First-principles data

* (100)-oriented Mn₂Au₅ surface [C2/m, No. 12], 4.5 Å thin film: DFT-LDA net magnetization 1.26 μB per atom
* Na₈Tl₂Cl₇FBr₂ [Pm, No. 6]: BLYP hole effective mass (harmonic mean over directions) 1.267 m_e
* Cs₂ZrBr₃I₃ [R3m, No. 160], neutral Zr vacancy, 36-site supercell, all Δμ = 0 relative to the elemental phases: DFT-LDA (remark: doubtful: it includes the strain energy of another functional's geometry) energy of formation 8.32 eV
* BaAsBr [Cc], (010) surface, 9.8 Å film: GGA-PBEsol (remark: doubtful: the cells may differ in a second way, such as a distortion that only some of them made, so their differences needn't come from the stated change) surface energy per unit area -0.14 J m⁻²
* Hf₄CN₃ [Pm3̄m, No. 221], neutral Hf vacancy (next to 6 N), 32 atoms/cell: rSCAN density of states within about 0.4 eV of the Fermi energy 0.207 states/eV per atom
* MnGa2Se4 [I-42m], neutral H interstitial, 28-atom cell, from the pure elements: PET-OMat-S (machine-learned potential) energy of formation 0.71 eV
* B1 yttrium antimonide, neutral Y vacancy, 32-atom cell, Y-rich growth conditions: PET-OMAD-S (machine-learned potential) energy of formation 4.48 eV
* Zr₂IrAuSn₂ [R3m, No. 160]: GGA-PBE (remark: doubtful: it includes the strain energy of another functional's geometry) heat of formation -0.72 eV atom⁻¹
* β-InSe [P63/mmc], sheet, 3 layers: HSE06@PBE conduction band minimum below the vacuum level 4.41 eV [experiment: InSe (layered, R3m): electron affinity 4.45 eV (few layers)]
* ReW2MoTe8 [Pm]: GGA-PBEsol density of states within about 0.4 eV of the Fermi energy 0.397 states/eV per atom
* Hf₂S₃Te [P3m1, No. 156]: PBE+D3(BJ) lattice parameter a 3.663 Å, lattice parameter c 12.20 Å
* TaNbC₂ [R3̄m, No. 166], neutral C vacancy, 28 atoms/cell: DFT-LDA density of states within about 0.4 eV of the Fermi energy 0.354 states/eV per atom
* MgZn4S4Se [Cm], neutral S vacancy (site 4 of 4), 30-atom cell: GGA-PBEsol mean outward relaxation of the nearest neighbours around the defect -0.218 Å, maximum change in position of a host atom 0.567 Å
* NbTi₃Si₃Ge [Pm, No. 6]: GGA-PBEsol lattice parameter a 4.407 Å, cell parameter along the b axis 3.580 Å, lattice parameter c 7.534 Å
* YSc₂InN₄ [P4mm, No. 99], neutral In vacancy, 32 atoms/cell: GGA-PBE mean outward relaxation of the nearest neighbours around the defect 0.126 Å, maximum change in position of a host atom 0.146 Å
* Pb₇S₅Te₂ [P1̄, No. 2], Cu-for-Pb substitution (next to 5 S and 1 Te), 1/14 substitution: WC (remark: doubtful: it includes the strain energy of another functional's geometry) substitutional energy 1.98 eV
* KTlO [C2/m, No. 12]: r²SCAN static k value 9.6
* L21 VCo₂Sn, Al-for-Sn substitution, 1/8 substitution: GGA-PBE (remark: doubtful) density of states within about 0.4 eV of the Fermi energy 0.826 states/eV per atom
* (110)-oriented half-Heusler yttrium platinum antimonide surface, 4.6 Å thin film: GGA-PBEsol valence band maximum below the vacuum level 3.51 eV
* ZrTaNb₂N₄ [P6̄m2, No. 187], neutral Zr vacancy, 32 atoms/cell: r²SCAN density of states within about 0.4 eV of the Fermi energy 0.261 states/eV per atom
* B₂PAs [P4̄m2, No. 115], neutral B vacancy, 32 atoms/cell: HSEsol calculated HOMO-LUMO gap 0.000 eV
* Ta₂Hf₂CN₃ [P6̄m2, No. 187], Mo-for-Hf substitution, 1/8 substitution: DFT-LDA (remark: doubtful: it includes the strain energy of another functional's geometry) substitutional energy 2.78 eV
* (010)-oriented Ni₂AlAs surface [Pmc2₁, No. 26], 5.6 Å thin film: GGA-PBEsol surface energy per unit area 1.07 J m⁻²
* WMo₂Si₆ [C222, No. 21], neutral Si vacancy (next to 2 Mo, 5 Si and 3 W), 36-site supercell, all Δμ = 0 relative to the elemental phases: GGA-PBEsol energy of formation 1.60 eV